At the DFT-LDA level, Sr<sub>3</sub>SnSe (Pm-3m) shows a longitudinal speed of sound in a polycrystal of 3.951 km/s, a transverse speed of sound in a polycrystal of 2.263 km/s and an elastic Debye temperature of 226.0 K.
At the PET-OMat-S (machine-learned potential) level, TiCoPtAl (F-43m) shows a longitudinal speed of sound in a polycrystal of 5.210 km/s, a transverse speed of sound in a polycrystal of 2.643 km/s and an elastic Debye temperature of 364.7 K.
At the MACE-MPA-0 (machine-learned potential) level, Lu2Os2O7 (Fd-3m) shows a longitudinal speed of sound in a polycrystal of 5.213 km/s, a transverse speed of sound in a polycrystal of 2.768 km/s and an elastic Debye temperature of 402.7 K.
According to PET-OMat-S (machine-learned potential), Gd<sub>3</sub>Al<sub>5</sub>O<sub>12</sub> (gadolinium aluminum garnet) (Ia-3d) (lattice fixed to that of Gd<sub>3</sub>Ga<sub>5</sub>O<sub>12</sub>) has a longitudinal speed of sound in a polycrystal of 6.509 km/s, a transverse speed of sound in a polycrystal of 3.927 km/s and an elastic Debye temperature of 560.8 K.
At the GGA-PBEsol level, LaCoO3 (Imma) shows a longitudinal speed of sound in a polycrystal of 5.652 km/s, a transverse speed of sound in a polycrystal of 2.873 km/s and an elastic Debye temperature of 433.6 K. Measurements on LaCoO3 (R-3c) find a Debye temperature of 480 K.
At the MACE-MPA-0 (machine-learned potential) level, B1 lanthanum monosulfide shows a longitudinal speed of sound in a polycrystal of 4.890 km/s, a transverse speed of sound in a polycrystal of 2.652 km/s and an elastic Debye temperature of 299.8 K. Measurements on LaS (Fm-3m) find a Debye temperature of 276 K (calorimetric, low-temperature specific heat).
According to MACE-MPA-0 (machine-learned potential), VCu<sub>7</sub> (Fm-3m) has a longitudinal speed of sound in a polycrystal of 4.922 km/s, a transverse speed of sound in a polycrystal of 2.488 km/s and an elastic Debye temperature of 357.3 K.
According to SevenNet-l3i5 (machine-learned potential), LuCu6N8 (Fm-3m) has a longitudinal speed of sound in a polycrystal of 5.420 km/s, a transverse speed of sound in a polycrystal of 1.746 km/s and an elastic Debye temperature of 248.7 K.
At the EAM (force field) level, Co<sub>7</sub>Au (Fm-3m) (remark: doubtful: the cell is unstable against strain in DFT) shows a longitudinal speed of sound in a polycrystal of 4.801 km/s, a transverse speed of sound in a polycrystal of 2.255 km/s and an elastic Debye temperature of 330.7 K.
At the DFT-LDA level, Hg<sub>6</sub>TeS<sub>5</sub> (P31m) shows a longitudinal speed of sound in a polycrystal of 3.234 km/s, a transverse speed of sound in a polycrystal of 1.245 km/s and an elastic Debye temperature of 141.6 K.
At the PET-OMat-S (machine-learned potential) level, B2 IrAl shows a longitudinal speed of sound in a polycrystal of 5.243 km/s, a transverse speed of sound in a polycrystal of 2.777 km/s and an elastic Debye temperature of 386.3 K.
According to MACE-MPA-0 (machine-learned potential), Ba<sub>2</sub>HgMoO<sub>6</sub> (Fm-3m) has a longitudinal speed of sound in a polycrystal of 4.552 km/s, a transverse speed of sound in a polycrystal of 2.112 km/s and an elastic Debye temperature of 282.8 K.